Calculated properties

| Crystal | Symmetry | Method | Logarithmic volume derivative of the magnetic moment | K [GPa] | experiment |
|---|---|---|---|---|---|
| Cu<sub>3</sub>CrTe<sub>3</sub>S | R3m | DFT (r2SCAN) | -0.37 | 33.7 | - |
| L10 MnIr | - | DFT (r2SCAN) | 0.95 | 224 | - |
| Cu<sub>2</sub>Cr<sub>3</sub>NbS<sub>8</sub> | C2 | DFT (r2SCAN) | 0.44 | 95.9 | - |
| ScCrC<sub>2</sub> | P6<sub>3</sub>/mmc | DFT (r2SCAN) | 3.46 | 189 | - |
| VCoPd | C2/m | DFT (r2SCAN) | 1.51 | 203 | - |
| Sc<sub>3</sub>Mn<sub>3</sub>Ge<sub>2</sub>Si | P-62m | DFT (r2SCAN) | 0.82 | 94.6 | - |
| TaMnNi | Imma | DFT (r2SCAN) | 1.68 | 184 | - |
| Sr4LaTi5O15 | C2/m | r²SCAN+U | 2.38 | 189 | - |
| Fe2MnGa | I4/mmm | DFT (r2SCAN) | 0.95 | 114 | - |
| SrNiRuP2 | I-4m2 | DFT (r2SCAN) | 3.86 | 86.7 | - |
| CaY3Mg2 | P4/mmm | DFT (r2SCAN) | -0.40 | 34.9 | - |
| CaCuMnTe<sub>3</sub> | P2<sub>1</sub>/m | r²SCAN+rVV10 | 0.34 | 38.4 | - |
| Y<sub>4</sub>GaSn | C2/c | DFT (r2SCAN) | -0.16 | 45.1 | - |
| FeRh7 | Fm-3m | DFT (r2SCAN) | 0.56 | 264 | - |
| V<sub>2</sub>MoFe | Fm-3m | DFT (r2SCAN) | 3.06 | 164 | - |
| Ta<sub>4</sub>NbRu<sub>5</sub> | P4/mmm | DFT (r2SCAN) | 9.38 | 253 | - |
| Ti<sub>5</sub>NiRh<sub>4</sub> | P4/mmm | DFT (r2SCAN) | 2.24 | 194 | - |
| Eu2AuGe3 | Fmmm | DFT (r2SCAN) | 0.02 | 59.6 | - |
| PdV<sub>4</sub>Se<sub>8</sub> | F-43m | DFT (r2SCAN) | 0.84 | 63.9 | - |
| VCr<sub>5</sub> | Cmmm | DFT (r2SCAN) | 1.86 | 115 | - |
| Ti<sub>7</sub>Ga<sub>3</sub> | C2/m | DFT (r2SCAN) | 2.99 | 109 | - |
| Sc2MgZr5 | Amm2 | DFT (r2SCAN) | 4.19 | 75.8 | - |
| YNi<sub>4</sub>Ag | F-43m | DFT (r2SCAN) | 1.50 | 149 | - |
| strontium rhodium titanium oxide Sr2RhTiO6 | #12 | DFT (r2SCAN) | 0.19 | 187 | - |
| Ag<sub>3</sub>CuRh<sub>2</sub>O<sub>6</sub> | C2/m | DFT (r2SCAN) | 0.19 | 151 | - |
| Ca<sub>4</sub>RhO<sub>6</sub> | R-3c | DFT (r2SCAN) | 0.11 | 119 | - |
| chrome carbide (Cr<sub>3</sub>C<sub>2</sub>) | Cmcm | DFT (r2SCAN) | 3.09 | 233 | Cr3C2 (Pnma): bulk modulus 319 GPa (polycrystal, ultrasonic interferometry) |
| Sr<sub>4</sub>PdGa | C2/c | DFT (r2SCAN) | -0.67 | 22.1 | - |
| CeRh<sub>2</sub>Si | Cmcm | DFT (r2SCAN) | 1.62 | 137 | - |
| Mn<sub>2</sub>TaSi | Fm-3m | DFT (r2SCAN) | 1.38 | 257 | - |
| VMn<sub>2</sub>Al<sub>3</sub> | P4mm | DFT (r2SCAN) | 1.31 | 95.3 | - |
| Ni5Zn | Cmmm | DFT (r2SCAN) | 1.19 | 199 | - |